NiAs-type PtSn was studied in PBEsol, where its heat of formation equals -0.60 eV/atom. In the lab, PtSn (P63/mmc) shows a formation enthalpy of -117.2 kJ/mol (298 K, direct calorimetry).

A two-dimensional (2D) nanosheet of CdCl2 (space group R-3m) (1 layer) was studied in PET-OMat-S+D3(BJ) (machine-learned potential), where its cleaving energy equals 0.19 J/m2.

The (10-10) surface of hexagonal Br3CdCs (19.8 Å film) was studied in r2SCAN, where its average nearest-neighbor distance equals 2.987 Å, its slab thickness between the outermost nuclei equals 17.93 Å and its minimum interatomic distance equals 2.762 Å.

Within RPBE, the (11-20) surface of 2H-AsGa (6.1 Å film) (remark: doubtful: it includes the strain energy of another functional's geometry) is found to have a surface energy per unit area of 0.42 J/m2. Experimentally, AsGa (F-43m) has a surface energy of 0.76 J/m² ((110) face, fracture surface energy).

A neutral H interstitial defect in GeNiTi (space group Pnma) (24-atom cell, from the pure elements) was studied in LDA (remark: doubtful: it includes the strain energy of another functional's geometry), where its formation enthalpy equals -0.14 eV.

Within revPBE+D3(BJ), the (11-20) surface of ordered In0.5Ga0.5N (space group P3m1) (10.1 Å film) is found to have a theoretical bandgap energy of 0.81 eV. As measured, In0.5Ga0.5N (alloy, wurtzite, P63mc) has a band gap of 1.75 eV (film, 295 K, optical absorption).

Within PBEsol, the (110) surface of sphalerite (SZn) (9.5 Å film) is found to have a valence band maximum below the vacuum level of 6.03 eV. When it is measured, the ionisation energy is 7.5 eV ((110) face, photoemission).

The (010) surface of GePdPtSi (space group P21/m) (3.6 Å film) was studied in PBEsol, where its average DOS within approximately ±0.2 eV of the Fermi level equals 0.655 states/eV per atom.

A neutral C vacancy (next to 4 Ta and 2 V) in C2TaV (space group P4/mmm) (32-atom cell) was studied in PBEsol, where its average DOS within approximately ±0.4 eV of the Fermi level equals 0.528 states/eV per atom.

The (110) surface of InLi2Pd (space group F-43m) (6.7 Å film) was studied in PW91 (remark: doubtful: it includes the strain energy of another functional's geometry), where its surface energy per unit area equals 0.85 J/m2.

Within PET-OMat-S (machine-learned potential), the (110) surface of GeNiSi (space group F-43m) (9.9 Å film) is found to have a surface energy per unit area of 0.94 J/m2.

Bh CoPt (space group P-6m2) was studied in MEAM (force field), where its atomic volume equals 13.6 Å^3/atom. In experiments on CoPt (P4/mmm), the volume is 13.34 Å³/atom (diffraction).

Within PBE+D3(BJ), a sheet of SnSSe (space group C2/m) (1 layer) is found to have an average nearest-neighbor distance of 2.631 Å, a thickness excluding van der Waals radii of 3.261 Å, a unit-cell edge length a of 3.742 Å and a b lattice parameter of 6.464 Å.

GeLi8O8Si (space group Amm2) was studied in MACE-MPA-0 (machine-learned potential), where its heat of formation equals -2.29 eV/atom.

Within rev-vdW-DF2, an In-on-W substitution in SeTaTe3W (space group P3m1) (1 in 4) is found to have a substitution energy E_sub of 2.22 eV.

Within PBEsol, MoSiC2 (space group P63mc) is found to have an elastic stiffness coefficient c33 of 450.4 GPa, an elastic stiffness coefficient c44 of 75.24 GPa, a polycrystalline Poisson's ratio ν (Hill average) of 0.303, a longitudinal acoustic velocity (polycrystalline average) of 8.200 km/s, an aggregate shear-wave velocity V_S of 4.362 km/s and a Debye temperature derived from elastic moduli of 643.1 K.

Within PBE, the (11-20) surface of In2CN (space group R-3m) (8.4 Å film) is found to have an average DOS within approximately ±0.2 eV of the Fermi level of 0.494 states/eV per atom.

The (100) surface of HfTiO4 (space group I-4m2) (5.8 Å film) was studied in HSEsol, where its valence band maximum below the vacuum level equals 7.76 eV.

Within LDA, the (100) surface of Cu2Pd5 (space group C2/m) (5.5 Å film) is found to have an electron work function of 5.19 eV.

Within r2SCAN, L10 CuPd (space group P4/mmm) (remark: doubtful) is found to have an average DOS within approximately ±0.4 eV of the Fermi level of 0.600 states/eV per atom.

A slab model of the (110) surface of Al2NiRu (about 10 Å thick, with Co for the outermost Al) was studied in PBEsol, where its average DOS within approximately ±0.2 eV of the Fermi level equals 0.932 states/eV per atom, its DOS spin polarization near E_F equals -41.38 % and its max. atomic spin moment m_s equals 1.724 μ_B.

Within PET-OMat-S+D3(BJ) (machine-learned potential), the (110) surface of GaSb (4.3 Å film) is found to have a surface energy per unit area of 0.58 J/m2.

Within PBE, the (10-10) surface of CdMn3Te4 (space group P-3m1) (7.3 Å film) (remark: not the ground state) is found to have a surface energy per unit area of 0.30 J/m2.

Within PET-OMat-S (machine-learned potential), the (11-20) surface of Cd2MgSeTe2 (space group P3m1) (9.1 Å film) is found to have a surface energy per unit area of 0.23 J/m2.